- L21 AlCu2Sc: r2SCAN formation energy from the elements -0.45 eV atom⁻¹
- D019 SnFe3 [P6_3/mmc], uniaxial [1-100] strain of +1%: r2SCAN+rVV10 atomic volume 14.0 A^3/atom; vs measured: unstrained SnFe3 (P63/mmc): volume 13.98 Å³/atom (diffraction)